Calculated properties

Crystal & Space group & Case & Functional & Remark & Result & observed \\
\hline
CsCl-type CsBr & Pm-3m & under biaxial strain of +2.4% in the (110) plane, other dimensions fixed & DFT (PBEsol) & - & strain energy 4.457 meV per atom; average in-plane stress (tensile positive) 0.765 GPa & - \\
Pb4P & I4/mmm & - & DFT (PBE) & - & volume per atom 29.0 A^3/atom & - \\
CaZnAsF & P-6m2 & at 6 GPa & DFT (PBEsol) & - & cell parameter a 4.801 Å; unit-cell edge length c 4.403 Å; density 3.767 g/cm^3; average distance from each atom to its closest neighbor 2.201 Å & - \\
trigonal CoCu5Sn6 & P-3m1 & [1-100] axis strained uniaxially by +1% & DFT (PBE) & - & volume per atom 19.0 A^3/atom & - \\
trigonal ordered CuCl0.75Br0.25 & P3m1 & - & GFN1-xTB (tight binding) & - & elastic Debye temperature θD 205.4 K & - \\
monoclinic Hf2ZrMoN4 & P2/m & - & DFT (PBEsol) & - & mean distance d_avg of the 6 nearest atoms from the Mo site 2.263 Å & - \\
orthorhombic FeCoPdRh & Pmmm & in the unit cell of FeCoPdNi & DFT (PBEsol) & - & average distance from each atom to its closest neighbor 2.528 Å; mean distance d_avg of the 12 nearest atoms from the Rh site 2.556 Å & - \\
orthorhombic NaBiTe2 & Fdd2 & - & r2SCAN meta-GGA & - & ΔE (vs. P4/mmm phase) -96.23 meV per atom & - \\
Ta & Fm-3m & - & DFT (PBEsol) & - & density 16.55 g/cm^3; average distance from each atom to its closest neighbor 2.950 Å; cell parameter a 4.173 Å; mean distance d_avg of the 12 nearest atoms from the Ta site 2.950 Å & Ta (Im-3m): density 16.6 g/cm³ (bulk) \\
Föppl-structure LiO & - & -0.75% equibiaxial strain in (0001) & GW (G0W0 from PBE) & - & calculated minimum direct band gap 5.308 eV & unstrained LiO (P63/mmc): optical gap 3.0 eV (powder, 295 K, UV/Vis diffuse reflectance) \\
KLiBrI & R3m & at 1.5 GPa & DFT (PBEsol) & doubtful & hole effective mass (harmonic mean over directions) 0.807 m_0 & - \\
tetragonal ordered SnS0.5Se0.5 & P4/nmm & - & DFT (PBEsol) & - & density 5.782 g/cm^3; average distance from each atom to its closest neighbor 2.872 Å; cell parameter a 4.138 Å; unit-cell edge length c 11.69 Å; mean distance d_avg of the 6 nearest atoms from the Sn site 2.925 Å & - \\